## Fe (I4/mmm), +0.8% biaxial strain in the (001) plane
DFT (PBE) results
strain component in the direction normal to (001): -0.604 %

## Sn2Cu3Ni3 (Pm, no. 6), uniaxial [001] strain of +0.75%
DFT (PBEsol) results
unit-cell parameter a: 5.270 angstrom
length of lattice vector b: 4.239 angstrom
lattice parameter c: 5.361 angstrom
density ρ: 9.591 g/cm3
⟨dNN⟩: 2.542 angstrom
shortest center-to-vertex distance in the Ni coordination polyhedron: 2.534 angstrom

## Sc4YAlN6 (C2)
DFT (PBE) results
bulk modulus: 191 GPa

## ordered GaSe0.5S0.5, nanosheet
hybrid DFT (HSE06) results
calculated direct band gap: 3.462 eV

## Si2GeSn (P3m1)
DFT (PBEsol) results
remark: without LO-TO splitting
maximum zone-center phonon frequency (no LO-TO splitting): 430 cm-1

## zinc-blende ZnS
hybrid DFT (HSE06) results
calculated direct band gap: 3.493 eV
measured: band gap 3.66 eV (zincblende, 300 K)

## PdBe5 (F-43m, no. 216)
CHGNet 0.3.0 (machine-learned potential) results
bulk modulus: 114 GPa

## NiAs-type CrTe (P63/mmc)
DFT (PBE) results
remark: not the ground state
density ρ: 6.731 g/cm3
⟨dNN⟩: 2.816 angstrom
unit-cell parameter a: 4.121 angstrom
lattice parameter c: 6.027 angstrom
average of the 8 shortest interatomic distances from the Cr site: 2.865 angstrom
measured: a = 3.97, c = 6.19 Å (295 K, X-ray diffraction)

## CaZrO2I2 (P4mm), at 1 GPa
PBE+D3(BJ) results
volume per atom: 21.4 A^3/atom

## Zr2BiNaO6 (R3, no. 146), (10-10) biaxial strain, ε = +2%
r2SCAN+D3(BJ)-ATM results
one-third of the trace of the high-frequency dielectric tensor: 4.684
directionally averaged long-wavelength refractive index: 2.164

## baddeleyite-type TiO2 (P21/c), +3% biaxial strain in the (100) plane, other dimensions held
hybrid DFT (HSE06) results
calculated energy band gap: 3.81 eV
measured: unstrained TiO2 (anatase, I41/amd): band gap 3.2 eV (bulk value)

## H2CoO2 (C2/m, no. 12)
LDA+U results
highest spin magnetic moment among all atomic sites: 2.637 μ_B